Simulation summary

r2SCAN run on Cs2Rb3KTa2O8 (R3) finished: ΔHf = -2.40 eV per atom
SCAN run on AgPdO2 (Pmmm) finished: magnetic moment per atom = 0.00 μB per atom
AMSET without the carriers' screening of phonons (r2SCAN's bands fitted to HSE06's, with spin-orbit coupling) run on CdAs2 (P41212), temperature: 300, bands: hse06, carriers: holes, doping: 19 finished: AMSET-calculated hole mobility μh at 300 K = 68 cm2/V·s, AMSET hole mobility along the second-best axis at 300 K = 50 cm2/V·s, POP share of the total hole scattering rate at 300 K (pure crystal) = 91 %, Fröhlich scattering rate for holes in the pristine material at 300 K = 31.5 per ps, μp from AMSET at 300 K and 10¹⁹ holes/cm³ = 41 cm2/V·s, AMSET electrical conductivity at 300 K for a hole concentration of 10¹⁹ cm⁻³ = 66 S/cm; vs experimental value: CdAs2 (I4122): hole mobility 100 cm²/(V s) (300 K)
r2SCAN+rVV10 run on ZnBe3Se4 (P3m1) finished: ΔHf = -0.88 eV per atom
r2SCAN run on Tl2GeTa2O4(BO4)(AsO4) (P2_12_12_1) finished: magnetic moment per atom = 0.00 μB per atom
r2SCAN run on InSb2Se4I (C2/m) finished: bulk modulus B = 25 GPa
r2SCAN+rVV10 run on (0001)-oriented Mo8BS16Br3 surface (R32) finished: surface energy γ = 0.13 J m-2
r2SCAN with the gap of HSE06, with independent particles run on CdCl2-type NiO2 finished: imaginary refractive index k of the film at 365 nm = 0.84, thin-film refractive index (n) at λ = 365 nm = 4.40
r2SCAN run on HgHf2Zr3Ta2O16 (P1) finished: bulk modulus B = 210 GPa
r2SCAN+rVV10 run on ThHf8Se18 (R-3m) finished: atomic volume = 26.2 Å³/atom
r2SCAN+rVV10 run on SnAs2 (Pbam) finished: atomic volume = 27.1 Å³/atom
r2SCAN run on VRuSi (P6_3/mmc) finished: maximum magnetic moment on an individual atom = 0.74 μ_B, saturation magnetisation μ_0M_s = 0.00 T, magnitude of the spin polarization at the Fermi level = 0.00 %, energy by which FM order is favored over the best competing order = -16 meV per magnetic atom
PBEsol with the gap of HSE06, with independent particles run on ZnTiN2 (P3m1), gap: HSE06, wavelength: 248, period: 100, width: 30, height: 150 finished: thin-film refractive index (n) at λ = 248 nm = 2.92, imaginary refractive index k of the film at 248 nm = 1.45
MPB, on r2SCAN+rVV10 with the gap of HSE06 run on 2H-ZnS finished: minimum wavelength for anomalous GVD in a waveguide = 642 nm
r2SCAN run on MgCd2As2 (Ibca) finished: theoretical density = 5.29 g cm⁻³, energy relative to the most stable decomposition products = 16 meV atom⁻¹, cohesive energy = 2.29 eV per atom
r2SCAN+rVV10 with independent particles and HSE06's gap, where absorption reaches 1 per μm run on KCdCl3 (Pnma), gap: HSE06, wavelength: 589, thickness: 500 (remark: by direct transitions alone, 0.19 eV above the indirect gap) finished: absorption onset (α = 1 μm⁻¹) = 5.26 eV
r2SCAN+rVV10 run on alpha-GeSe, temperature: 300 finished: r2SCAN-BTE phonon thermal conductivity at 300 K, maximised over all directions = 8.98 W/m-K, average lattice thermal conductivity κL at 300 K without isotope scattering (Boltzmann transport equation, r2SCAN) = 4.92 W/m-K, Γ_4ph/Γ_total of heat-carrying phonons at 300 K (r2SCAN, BTE) = 12.0 %, mean free path above which phonons carry half of the heat at 300 K (Boltzmann transport, r²SCAN) = 23.8 nm, lattice thermal conductivity κa at 300 K from r2SCAN BTE calculations = 1.40 W/m-K, phonon thermal conductivity along b at 300 K from r²SCAN Boltzmann transport calculations = 8.98 W/m-K; vs experimental value: thermal conductivity 2.5 W/(m K) (300 K)
r2SCAN's bands fitted to HSE06's (with spin-orbit coupling) run on Cu4Ge3O8 (R-3m), temperature: 600, bands: hse06, doping: 21 finished: band gap Eg used in the calculation (HSE06 including spin–orbit interaction, overlap counted as negative) = 2.02 eV
r2SCAN run on (11-23)-oriented Sc2B2Se surface (P-6m2) finished: work function φ = 3.59 eV
r2SCAN run on Fe3GaAl (R-3m) finished: maximum magnetic moment on an individual atom = 2.38 μ_B, saturation magnetisation μ_0M_s = 1.10 T, magnitude of the spin polarization at the Fermi level = 22 %, energy by which FM order is favored over the best competing order = 8 meV per magnetic atom
r2SCAN run on (11-20)-oriented La3Cu3BiAs3 surface (R3c) finished: VBM depth below vacuum = 4.38 eV
r2SCAN run on Ti2Nb2W2Zn (I4/mmm) finished: G = 50 GPa, Young's modulus = 138 GPa
r2SCAN run on KNiF5 (P212121) finished: bulk modulus B = 25 GPa
r2SCAN run on MgHf2N3 (Pnma) finished: ΔHf = -1.77 eV per atom
r2SCAN run on LiPd2Be15 (P3m1) finished: r2SCAN electron-phonon resistivity at 300 K in the lowest-resistivity direction, including any SOC correction = 16.04 uOhm cm
HSE06 run on PbSnC4N2H16I4Br2 (P1) finished: computed VBM–CBM gap = 2.15 eV
HSE06, with r2SCAN's spin-orbit correction run on InGeSe3 (R-3), wavelength: 470, thickness: 400, diameter: 20, bias: 0.8, gap: HSE06, bands: semilocal finished: computed bandgap of the photodiode absorber = 1.41 eV
r2SCAN run on HfTiO4 (Pnc2) finished: theoretical density = 7.13 g cm⁻³, cohesive energy = 7.27 eV per atom; vs experimental value: HfTiO4 (Pbcn): density 7.21 g/cm³
r2SCAN+rVV10 run on AgNO3 (R3c), (10-17) surface (remark: may be polar) finished: surface energy γ = 0.46 J m-2
r2SCAN+rVV10 run on Ta2WSi6 (I4/mmm), (107) surface finished: surface energy γ = 2.53 J m-2
r2SCAN+rVV10 run on layered LiNbO2 finished: computed VBM–CBM gap = 1.84 eV
r2SCAN run on Hf3ON3 (P4/mmm) finished: ΔHf = -2.05 eV per atom